CrCoCu (space group Imm2) / MACE-MPA-0 (machine-learned potential) (remark: doubtful: it relaxed to a cell whose proportions differ from the given one's by over 8%) / shear modulus (Hill average) 67.91 GPa / Young's modulus (Hill average) 177.4 GPa / Poisson's ratio (Hill average) 0.306 / longitudinal speed of sound in a polycrystal 5.358 km/s / transverse speed of sound in a polycrystal 2.833 km/s / elastic Debye temperature 418.7 K
Al3In3P5As (space group P1, #1) / PET-OMAD-S (machine-learned potential) / shear modulus (Hill average) 33.70 GPa / Young's modulus (Hill average) 87.28 GPa / highest zone-centre vibration of the computed cell 424.9 cm⁻¹ / energy of mixing from In6P5As and Al6P5As in the R3 structure 9.178 meV/atom / Poisson's ratio (Hill average) 0.295 / Vickers hardness (empirical estimate) 5.088 GPa
ZnGeN2 (space group R3m, #160) / SevenNet-0 (machine-learned potential) / shear modulus (Hill average) 66.13 GPa / Young's modulus (Hill average) 173.8 GPa / elastic constant C11 259.5 GPa / elastic constant C12 116.2 GPa / elastic constant C13 88.61 GPa / elastic constant C33 296.3 GPa
MnNiTe2 (space group R-3m, #166) / SevenNet-l3i5 (machine-learned potential) / shear modulus (Hill average) 28.57 GPa / Young's modulus (Hill average) 78.06 GPa / elastic constant C11 143.8 GPa / elastic constant C12 85.75 GPa / elastic constant C13 79.41 GPa / elastic constant C33 110.4 GPa
MnVO4 (space group Cmmm, #65) / SevenNet-l3i5 (machine-learned potential) / shear modulus (Hill average) 76.89 GPa / Young's modulus (Hill average) 205.4 GPa / Poisson's ratio (Hill average) 0.336 / longitudinal speed of sound in a polycrystal 8.150 km/s / transverse speed of sound in a polycrystal 4.053 km/s / elastic Debye temperature 627.6 K
Sr4Li4Al3Sn (space group P3m1, #156) / SevenNet-l3i5 (machine-learned potential) / shear modulus (Hill average) 12.90 GPa / Young's modulus (Hill average) 32.65 GPa / highest zone-centre vibration of the computed cell 284.6 cm⁻¹ / Poisson's ratio (Hill average) 0.266 / longitudinal speed of sound in a polycrystal 3.783 km/s / transverse speed of sound in a polycrystal 2.138 km/s
InScAlGaO6 (space group R3, #146) / SevenNet-0 (machine-learned potential) / shear modulus (Hill average) 73.98 GPa / Young's modulus (Hill average) 195.7 GPa / elastic constant C11 304.5 GPa / elastic constant C12 149.9 GPa / elastic constant C13 117.9 GPa / elastic constant C33 279.3 GPa
AlGa3Sb3Bi (space group Pmm2, #25) / PBEsol / shear modulus (Hill average) 26.25 GPa / Young's modulus (Hill average) 66.73 GPa / highest zone-centre vibration of the computed cell 296.7 cm⁻¹ / energy of mixing from Ga4Sb3Bi and Al4Sb3Bi in the Pmm2 structure 5.550 meV/atom / Poisson's ratio (Hill average) 0.271 / longitudinal speed of sound in a polycrystal 3.828 km/s
half-Heusler VFeSb / PBEsol / shear modulus (Hill average) 64.30 GPa / Young's modulus (Hill average) 172.2 GPa / elastic constant C11 311.1 GPa / elastic constant C12 112.5 GPa / elastic constant C44 47.73 GPa / Poisson's ratio (Hill average) 0.339
Sn3PbSe3S (space group P4/mmm, #123) / r2SCAN / shear modulus (Hill average) 30.67 GPa / Young's modulus (Hill average) 77.61 GPa / Poisson's ratio (Hill average) 0.265 / longitudinal speed of sound in a polycrystal 3.882 km/s / transverse speed of sound in a polycrystal 2.194 km/s / elastic Debye temperature 241.8 K
Fe2CoNiB2 (space group Fmm2, #42) / PET-OMat-S (machine-learned potential) / shear modulus (Hill average) 114.3 GPa / Young's modulus (Hill average) 294.1 GPa / Poisson's ratio (Hill average) 0.286 / longitudinal speed of sound in a polycrystal 6.967 km/s / transverse speed of sound in a polycrystal 3.815 km/s / elastic Debye temperature 612.5 K
ZnAgZr4 (space group Cmmm, #65) / PET-OMAD-S (machine-learned potential) / shear modulus (Hill average) 25.78 GPa / Young's modulus (Hill average) 71.01 GPa / highest zone-centre vibration of the computed cell 197.8 cm⁻¹ / energy of mixing from ZnZr2 and AgZr2 in the I4/mmm structure 9.635 meV/atom / Poisson's ratio (Hill average) 0.377 / longitudinal speed of sound in a polycrystal 4.207 km/s
Sc2In2Al3N7 (space group R3m, #160) / MACE-MPA-0+D3(BJ) (machine-learned potential) / shear modulus (Hill average) 133.8 GPa / Young's modulus (Hill average) 335.1 GPa / elastic constant C11 416.2 GPa / elastic constant C12 154.5 GPa / elastic constant C13 105.5 GPa / elastic constant C33 463.1 GPa
V2TaNbO8 (space group Pm, #6) / SevenNet-l3i5 (machine-learned potential) / shear modulus (Hill average) 61.61 GPa / Young's modulus (Hill average) 164.2 GPa / highest zone-centre vibration of the computed cell 806.0 cm⁻¹ / energy of mixing from VNbO4 and VTaO4 in the Pmn21 structure 0.751 meV/atom
Fe3NiB4 (space group Pm, #6) / SevenNet-0 (machine-learned potential) / shear modulus (Hill average) 82.99 GPa / Young's modulus (Hill average) 224.3 GPa / Poisson's ratio (Hill average) 0.351
Mg2CdZnO4 (space group P4/mmm, #123) / PBEsol / shear modulus (Hill average) 79.48 GPa / Young's modulus (Hill average) 204.3 GPa / elastic constant C11 248.4 GPa / elastic constant C12 115.3 GPa / elastic constant C13 112.4 GPa / elastic constant C33 250.8 GPa
Cd2Zn3Te5 (space group I-4m2, #119) / SevenNet-l3i5 (machine-learned potential) / shear modulus (Hill average) 16.00 GPa / Young's modulus (Hill average) 42.35 GPa / elastic constant C11 66.25 GPa / elastic constant C12 19.36 GPa / elastic constant C13 33.96 GPa / elastic constant C33 53.08 GPa
cubic AlAs / PBE+D3 / shear modulus (Hill average) 39.99 GPa / Young's modulus (Hill average) 100.7 GPa / elastic constant C11 105.5 GPa / elastic constant C12 51.93 GPa / elastic constant C44 52.34 GPa / Poisson's ratio (Hill average) 0.259; vs lab value: shear modulus = 42.4 GPa, Young's modulus = 116 GPa, C11 = 120 GPa, C12 = 57.5 GPa (zincblende), C44 = 59.9 GPa (zinc blende, 77 K), Poisson's ratio = 0.27
Fe4B3 (space group C2/c, #15) / PET-OMat-S (machine-learned potential) / shear modulus (Hill average) 141.9 GPa / Young's modulus (Hill average) 353.8 GPa / Poisson's ratio (Hill average) 0.246 / longitudinal speed of sound in a polycrystal 7.712 km/s / transverse speed of sound in a polycrystal 4.474 km/s / elastic Debye temperature 722.6 K
ZrMoCN (space group P3m1, #156) / PET-OMat-S (machine-learned potential) / shear modulus (Hill average) 132.5 GPa / Young's modulus (Hill average) 339.8 GPa / elastic constant C11 454.0 GPa / elastic constant C12 165.1 GPa / elastic constant C13 155.6 GPa / elastic constant C33 485.2 GPa
Ag2CuAl2 (space group Immm) / EAM (force field) (remark: doubtful: it relaxed to a cell whose proportions differ from the given one's by over 8%) / shear modulus (Hill average) 37.21 GPa / Young's modulus (Hill average) 101.2 GPa / Poisson's ratio (Hill average) 0.360 / longitudinal speed of sound in a polycrystal 4.939 km/s / transverse speed of sound in a polycrystal 2.313 km/s / elastic Debye temperature 308.2 K
cubic GaSb / PBEsol / shear modulus (Hill average) 30.70 GPa / Young's modulus (Hill average) 76.94 GPa / elastic constant C11 80.88 GPa / elastic constant C12 37.45 GPa / elastic constant C44 38.72 GPa / Poisson's ratio (Hill average) 0.253; vs lab value: shear modulus = 34.2 GPa (isotropic average of measured elastic constants), Young's modulus = 88 GPa (zincblende, isotropic polycrystal average), C11 = 88.5 GPa (ZnS type, single crystal, adiabatic), C12 = 40.37 GPa (zincblende, single crystal, 298 K), C44 = 43 GPa, Poisson's ratio = 0.3 (sphalerite)
Hg5SSe4 (space group R3m, #160) / PET-MAD-S 1.6 (machine-learned potential) / shear modulus (Hill average) 12.52 GPa / Young's modulus (Hill average) 34.50 GPa / elastic constant C11 69.17 GPa / elastic constant C12 37.79 GPa / elastic constant C13 34.29 GPa / elastic constant C33 73.68 GPa
WMo3S8 (space group P-6m2, #187) / PBE+D3(BJ) / shear modulus (Hill average) 46.28 GPa / Young's modulus (Hill average) 111.6 GPa / elastic constant C11 236.7 GPa / elastic constant C12 54.85 GPa
NaLi3Nb4O12 (space group R3, #146) / SevenNet-l3i5 (machine-learned potential) / shear modulus (Hill average) 37.73 GPa / Young's modulus (Hill average) 99.76 GPa / highest zone-centre vibration of the computed cell 865.3 cm⁻¹ / energy of mixing from LiNbO3 and NaNbO3 in the R3c structure 11.33 meV/atom / Poisson's ratio (Hill average) 0.322 / longitudinal speed of sound in a polycrystal 5.740 km/s
InGaS3 (space group R32, #155) / PBE / shear modulus (Hill average) 23.90 GPa / Young's modulus (Hill average) 64.94 GPa / elastic constant C11 122.5 GPa / elastic constant C12 71.51 GPa / elastic constant C13 45.63 GPa / elastic constant C33 120.4 GPa
SnSi3 (space group Fmm2, #42) / GFN1-xTB (tight binding) / shear modulus (Hill average) 25.51 GPa / Young's modulus (Hill average) 68.84 GPa / energy of mixing from Si and Sn in the I4/mmm structure 54.16 meV/atom
ZnIn2Se4 (space group I-4, #82) / PBE / shear modulus (Hill average) 16.89 GPa / Young's modulus (Hill average) 42.37 GPa / elastic constant C11 41.78 GPa / elastic constant C12 23.24 GPa / elastic constant C13 21.18 GPa / elastic constant C33 44.25 GPa
SrCa3Hg2Sn2 (space group P-4m2, #115) / BLYP / shear modulus (Hill average) 23.48 GPa / Young's modulus (Hill average) 56.86 GPa / highest zone-centre vibration of the computed cell 167.9 cm⁻¹ / energy of mixing from Sr2HgSn and Ca2HgSn in the Fm-3m structure 8.132 meV/atom / Poisson's ratio (Hill average) 0.211 / longitudinal speed of sound in a polycrystal 3.364 km/s
CsK3Hg4Sb4 (space group P2/m, #10) / SevenNet-0+D3(BJ) (machine-learned potential) / shear modulus (Hill average) 7.64 GPa / Young's modulus (Hill average) 20.39 GPa
Rb4F2BrCl (space group P4/m, #83) / r2SCAN / shear modulus (Hill average) 9.24 GPa / Young's modulus (Hill average) 23.47 GPa / highest zone-centre vibration of the computed cell 229.2 cm⁻¹
Mg4ZnO5 (space group I4/m, #87) / PBEsol / shear modulus (Hill average) 113.2 GPa / Young's modulus (Hill average) 276.7 GPa / elastic constant C11 300.2 GPa / elastic constant C12 92.93 GPa / elastic constant C13 104.6 GPa